Computed values

compound & symmetry & case & expt. & theory & remark & result \\
\hline
2H-WTe2 & - & ε_biax = +2.4% in the (0001) plane & WTe2 (6-layer polytype, Pmn21): band gap 0.03 eV (film, doped, 2 layers, 10 K, ARPES) & HSE06 hybrid DFT & - & calculated VBM–CBM gap 0.92 eV \\
tetragonal MnPb2 & #140 & +4.5% shear deformation between [110] and [001] & - & optB86b-vdW & - & calculated VBM–CBM gap 0.00 eV \\
tetragonal LaSc2Ga3 & #123 & - & - & r2SCAN meta-GGA & - & lowest zone-center optical phonon frequency (negative if imaginary) 76.32 cm^-1 \\
rhombohedral LaFBrI & #160 & - & - & r2SCAN+D3(BJ) & - & lowest zone-center optical phonon frequency (negative if imaginary) 75.92 cm^-1 \\
Ca2SrTi2O7 & I4/mmm & - & - & DFT (PBEsol) & - & directional harmonic mean hole mass ⟨1/m_h*⟩⁻¹ 1.249 m_e; modulus of rigidity (Hill average) 95.69 GPa; polycrystalline Young's modulus (Hill) 239.9 GPa; C11 306.9 GPa; C12 78.75 GPa \\
tetragonal Zn5S2Te3 & #119 & - & - & SCAN+rVV10 & - & directional harmonic mean hole mass ⟨1/m_h*⟩⁻¹ 0.276 m_e \\
ScMo2Al4 & I4/mmm & - & - & DFT (PBEsol) & - & density of electronic states g(E) within roughly 0.2 eV on either side of the Fermi level 0.508 states/eV per atom; modulus of rigidity (Hill average) 91.03 GPa; polycrystalline Young's modulus (Hill) 225.5 GPa; C11 247.7 GPa; C12 107.3 GPa; C13 67.80 GPa \\
cubic TiRhAs & #216 & - & - & DFT-LDA & - & bulk modulus B_0 184 GPa \\
cubic MnSn & #198 & at the lattice parameters of MnGe & - & optB86b-vdW & - & net magnetization 0.95 μB/atom \\
cubic ScIrCoIn & #216 & - & - & RPA@PBEsol & doubtful: it includes the strain energy of another functional's geometry & formation energy per atom -0.49 eV per atom \\
Zr3Ti3Te4 & Amm2 & - & - & BEEF-vdW & - & density of electronic states g(E) within roughly 0.4 eV on either side of the Fermi level 0.825 states/eV per atom; ΔE_mix vs. I4/mmm Zr3Te2 and I4/mmm Ti3Te2 32.26 meV per atom \\
orthorhombic AgPt3Cu2Al2 & #69 & - & - & DFT (PBEsol) & - & formation energy per atom -0.55 eV per atom \\
cubic MnFe2Si & #225 & - & - & HSE06 hybrid DFT & - & calculated VBM–CBM gap 0.00 eV \\
rhombohedral TiSe2 & #166 & - & - & optB88-vdW & - & lowest zone-center optical phonon frequency (negative if imaginary) 111.1 cm^-1 \\
cubic Co2AlSi & #225 & ε_biax = +0.8% in the (110) plane & - & PBEsol+DMFT & - & largest long-lived d-shell local moment in the paramagnetic state 0.311 μB; largest instantaneous d-shell magnetic moment 1.326 μB; effective mass enhancement 1.601 \\
BaAu3Si & I4mm & - & - & r2SCAN+SOC & - & density of electronic states g(E) within roughly 0.2 eV on either side of the Fermi level 0.389 states/eV per atom \\